Calculated properties

Calculations on MgNaP (P4/nmm) with M05 yield a calculated energy gap of 3.35 eV.

Calculations on Zn2CuMg (I-4m2) with HSE06 yield a calculated energy gap of 0.00 eV.

Calculations on B2 VRu (Pm-3m) (-1% biaxial strain in the (111) plane) with HSE06 yield a calculated energy gap of 0.00 eV. When unstrained VRu (CsCl type, Pm-3m) is measured, the band gap is 0 eV (a metal, no gap).

With vdW-DF-C09, we obtain for ordered Hf0.5Zr0.5O2 (I-4m2) ((001) in-plane biaxial strain of +1.5%, no out-of-plane cell relaxation) a calculated energy gap of 3.77 eV.

With PBEsol, we obtain for GaZnIr2 (Fm-3m) a calculated energy gap of 0.00 eV.

With HSE06, we obtain for VTaO5 (C2/c) a calculated energy gap of 3.81 eV.

With HSE06, we obtain for hexagonal cadmium(II) sulfide (+2% axial strain in the [0001] direction) a calculated energy gap of 1.92 eV. Experiment gives unstrained CdS (P63mc) a band gap of 2.58 eV (at 1.3 K).

Calculations on coesite (silicon(IV) oxide) (+1.2% (100) biaxial strain) with HSE06 yield a calculated energy gap of 7.63 eV. In experiments on unstrained SiO2 (phase not stated), the band gap is 9.0 eV (300 K).

With AM05, we obtain for ZnPd3Al2 (P4/mmm) a calculated energy gap of 0.00 eV.

With GLLB-SC, we obtain for InGa3Te3S (P3m1) a calculated energy gap of 1.14 eV.

Calculations on SnP (tin monophosphide) (C2/m) with HSE06 yield a calculated energy gap of 0.78 eV.

Calculations on Al4ScSb4P (I-4) with HSE06 yield a calculated energy gap of 1.91 eV.

With HISS+SOC, we obtain for NbRuZn (P63/mmc) a calculated energy gap of 0.00 eV.

Calculations on hexagonal Mn3Ge (+2.4% (0001) biaxial strain) with r2SCAN+rVV10 yield a calculated energy gap of 0.00 eV. In experiments on unstrained Mn3Ge (phase not stated), the band gap is 0 eV (a metal, no gap).

With PBEsol, we obtain for LuYLa2O6 (P21/c) a calculated energy gap of 4.24 eV.

With DD-RSH-CAM, we obtain for Cd2ZnBeS4 (P-42m) a calculated energy gap of 3.46 eV.

Calculations on Sc2TiPt3 (Immm) with HSE06 yield a calculated energy gap of 0.00 eV.

With PBEsol, we obtain for NbNaCs2Se4 (I-42m) a calculated energy gap of 1.73 eV.

With GLLB-SC, we obtain for SnBe2GeAs4 (I-4) (-1% (001) biaxial strain) a calculated energy gap of 1.12 eV.

Calculations on NbVC2 (Pmm2) with HSE06 yield a calculated energy gap of 0.00 eV.

Calculations on Sc2GeSb2Te7 (P-3m1) (-1% (0001) biaxial strain) with HSE06 yield a calculated energy gap of 0.45 eV.

With MVS, we obtain for Ni5Ta (F-43m) (-1.2% axial strain in the [111] direction) a calculated energy gap of 0.00 eV.

Calculations on PdTeSe (Pmn21) with SG4 yield a calculated energy gap of 0.00 eV.

Calculations on Pt3NbS8 (P-3m1) (fixed NbSn3S8 cell) with HSE06 yield a calculated energy gap of 0.00 eV.